Simulation summary

With r²SCAN, we obtain for LaRh2Ge (space group Cmcm) a formation energy of -0.9 eV per atom.

With r²SCAN, we obtain for Nb$_{24}$As$_{24}$Te$_{24}$F (space group Fmmm, orthorhombic) (spin-paired calculation) a formation energy of -0.5 eV per atom.

Calculations on Mo$_{32}$C$_{15}$ (space group P2, monoclinic) (spin-paired calculation) with r²SCAN yield a formation energy of -0.1 eV per atom.

Calculations on PtTe5 (space group P2/m) with r2SCAN+rVV10 yield a formation energy of -0.2 eV per atom.

With r2SCANh, we obtain for VAl$_7$InLa$_7$O$_{24}$ (space group P1, triclinic) a formation energy of -3.4 eV per atom.

With r²SCAN, we obtain for Pd$_{12}$Ba$_2$Ge$_7$ (space group P$\bar{6}$, hexagonal) a formation energy of -0.6 eV per atom.

With r²SCAN, we obtain for Mo$_3$Ta$_3$N$_4$ (space group P4mm, tetragonal) a formation energy of -0.9 eV per atom.

With r²SCAN, we obtain for GdNaI$_4$ (space group P2/c, monoclinic) a formation energy of -1.5 eV per atom.

Calculations on W2Mo3Si3 (space group Ibam) with PBEsol yield a formation energy of -0.4 eV per atom.

With r2SCAN+U, we obtain for V$_5$Sr$_3$O$_{12}$ (space group Ia$\bar{3}$d, cubic) a formation energy of -2.8 eV per atom.

With r²SCAN, we obtain for Pb$_{12}$Zr$_{36}$O$_{11}$N (space group P2/m, monoclinic) (spin-paired calculation) a formation energy of -1.2 eV per atom.

With r2SCANh, we obtain for β-Ge3N4 (space group P63/m) a formation energy of -0.2 eV per atom. Measurements on Ge3N4 (phase not stated) find a formation enthalpy of -61.9 kJ/mol (298 K).

Calculations on SrHfP$_2$O$_8$ (space group C2/m, monoclinic) with r²SCAN yield a formation energy of -3.1 eV per atom.

Calculations on SnRuCe (space group C2/m, monoclinic) with r2SCAN+rVV10 yield a formation energy of -0.7 eV per atom.

Calculations on Sc$_5$S$_2$ (space group C2/c, monoclinic) with LDA yield a formation energy of -1.2 eV per atom.

Calculations on inverse spinel NFO (space group Imma, orthorhombic) with r2SCAN+U+rVV10 yield a formation energy of -1.6 eV per atom. Measurements on NiFe2O4 (alloy, Fd-3m) find a formation enthalpy of -1.585 eV/atom (298.15 K, assessed experimental thermochemistry).

Calculations on AlIn$_3$Sc$_4$ (space group P4/mmm, tetragonal) with r²SCAN yield a formation energy of -0.5 eV per atom.

With HSE06, we obtain for TiMoN2 (space group P-6m2) a formation energy of -1.0 eV per atom.

With r2SCAN+rVV10, we obtain for Tb$_4$P$_3$S (space group I4/mmm, tetragonal) a formation energy of -2.1 eV per atom.

With r²SCAN, we obtain for K$_2$HfF$_6$ (potassium fluorohafnate) (space group C2/c, monoclinic) a formation energy of -3.7 eV per atom.

With r2SCAN+rVV10, we obtain for WCdN$_2$ (space group P6$_3$mc, hexagonal) a formation energy of -0.3 eV per atom.

With r²SCAN, we obtain for GaNb$_4$B (space group Cmcm, orthorhombic) a formation energy of -0.4 eV per atom.

With PBEsol, we obtain for Y2AlSi2 (space group Immm) a formation energy of -0.8 eV per atom.

Calculations on Fe$_{15}$Ti$_{16}$As (space group Fm$\bar{3}$m, cubic) with r²SCAN yield a formation energy of -0.3 eV per atom.